Simulation summary

At the r2SCAN+rVV10 level, the (0001) surface of Pt2Te3 [R-3m] (ending in Te over Pt, Te, Te and Pt) shows an energy per unit area to cleave the crystal of 31.7 meV/Å^2 and an isotropic part of the surface stress tensor (positive for tension) of 1.1 N/m.
At the r²SCAN level, the ordered ZnSe0.75S0.25 (100) surface [P-43m] (outermost layer half a layer of Zn, subsurface SeS, from the bulk band edges) shows a CBM depth below vacuum of 3.65 eV.
According to r2SCAN with HSE06 band edges, S on P's site in Cu4SnP10 [R3m] (site 9b at 0.16 0.84 0.83, in the growth that favours it most) has an E_form (E_F at midgap) of 0.58 eV.
According to HSE06, the (v_Si + Sn_Si) complex in Si (remark: shallow levels aren't counted) has a max. stable charge state of 1 e and a lowest charge at which the defect is stable of -2 e.
As measured, SrTe (Fm-3m) has an electron affinity of 2.4 eV (temperature dependence of conductivity and thermionic emission). According to HSE06, the B1 SrTe (110) surface (outermost layer half a layer of SrTe, subsurface SrTe, from the bulk band edges) has a CBM depth below vacuum of 2.48 eV.
According to HSE06, the (110) face of barium iridium oxide (Ba5Ir2O10) [C2221] (outermost layer half a layer of Ba4O2, subsurface O, from the bulk band edges) has a CBM depth below vacuum of 2.92 eV.
According to r²SCAN, the (10-10) face of iridium silicide (Ir3Si2) [P-3m1] (outermost layer IrSi, subsurface IrSi) has a work function Φ of 4.99 eV.
At the HSE06 level, the point defect v_Ga in gallium antimonide (GaSb) shows a trap level E_t − E_v (-/2-) of 0.27 eV, a trap depth E_c − E_t (-/2-) of 0.49 eV, a trap level E_t − E_v (2-/3-) of 0.40 eV and a trap depth E_c − E_t (2-/3-) of 0.35 eV.
At the HSE06 level, the (v_P + v_Ga) complex in gallium phosphide (GaP) (remark: v_Ga can rearrange into a lower defect; v_P can rearrange into a lower defect) shows a binding energy E_b for Fermi level at the valence band maximum (isolated defects minus complex) of 1.94 eV, a binding energy E_b for Fermi level in the middle of the gap (isolated defects minus complex) of 2.34 eV and a binding energy E_b for neutral defects (isolated defects minus complex) of 3.18 eV.
At the r2SCAN+rVV10 with HSE06 band edges level, Sb on Sn's site in Cd2SnSiAs4 [I-4] (in the growth that favours it most) shows a ΔE_f(q = +1) with the Fermi energy at the VBM of 0.03 eV, a ΔE_f(q = 0) with the Fermi energy at the VBM of 0.94 eV and a ΔE_f(q = -1) with the Fermi energy at the VBM of 2.30 eV.
According to r²SCAN, the (110) face of sinoite (N2OSi2) (outermost layer SiN, subsurface O) has a surface formation energy of 2.03 J m⁻².
At the r²SCAN level, bismuth indium oxide (BiInO2) [P63/mmc] shows a mean atomic volume of 16.8 Å³/atom.
According to HSE06, the ordered Hf0.5Ti0.5O2 (110) surface [I41md] (outermost layer 2 O, subsurface HfTi, from the bulk band edges) has a CBM depth below vacuum of 4.43 eV.
At the r²SCAN level, the (001) surface of NdCo2B2 [I4/mmm] (ending in Nd over B and, on the other side, ending in B over 2 Co) shows a γ_avg of 1.85 J m⁻² and a directionally averaged mean tensile surface stress f of 0.1 N/m.
At the r²SCAN level, the (110) face of rubidium zirconium molybdenum oxide (Rb2ZrMo3O12) [C2/c] (outermost layer O (out of RbMoO), subsurface 2 O, RbMo (out of RbMoO) and RbO) shows an outward relaxation of surface O atoms relative to the slab center of 0.12 angstrom.
According to r²SCAN, the (10-10) face of yttrium tin antimonide (Y10Sn3Sb3) [P-62m] (outermost layer SnSb, subsurface 2 Y) has an isotropic part of the surface stress tensor (positive for tension) of 1.4 N/m.
At the r2SCAN with HSE06 band edges level, the point defect v_O in strontium gallium oxide (SrGa2O4) [P21/c] (4e site (0.45, 0.14, 0.47)) (remark: further charges may be stable) shows a trap level E_t − E_v (2+/0) of 2.24 eV and a trap depth E_c − E_t (2+/0) of 2.29 eV.
According to r2SCAN with HSE06 band edges, the point defect v_Ir in IrPTe [Pbca] (defect formation energy minimized over growth conditions) (remark: further charges may be stable) has an E_form (E_F at midgap) of 3.61 eV.
At the r²SCAN level, the (101) face of lithium copper oxide (Li2CuO2) [Immm] (outermost layer half a layer of Cu, subsurface Li) shows a theoretical surface band gap of 0.79 eV.
According to r2SCAN+rVV10, the BPS4 (010) surface [I222] (outermost layer 2 S, subsurface BP, from the bulk band edges) has a CBM depth below vacuum of 3.88 eV.
According to r²SCAN, gadolinium yttrium oxide (GdYO3) [Pnma] has a magnetic moment per atom of 0.00 μB per atom.
According to r²SCAN, the C3N3RuSr3 (11-20) surface [P63/m] (outermost layer N, subsurface Sr (out of SrC), N, C (out of SrC), Sr and C) has an isotropic part of the surface stress tensor (positive for tension) of 0.5 N/m.
At the r²SCAN level, the (Sn_C + B_C) complex in cubic diamond (C) shows a lowest calculated energy vs. the NN pair (charge -1, separation 2.52 Å) of -1.31 eV, a lowest calculated energy vs. the NN pair (charge -1, separation 2.95 Å) of -1.33 eV and a lowest calculated energy vs. the NN pair (charge -1, separation 3.56 Å) of -1.16 eV.
At the r2SCAN+rVV10 with HSE06 band edges level, the point defect v_Se in ordered GeSe0.5S0.5 [Pmc21] shows a trap level E_t − E_v (2+/+) of 0.38 eV, a trap depth E_c − E_t (2+/+) of 1.17 eV, a trap level E_t − E_v (+/0) of 0.38 eV and a trap depth E_c − E_t (+/0) of 1.17 eV.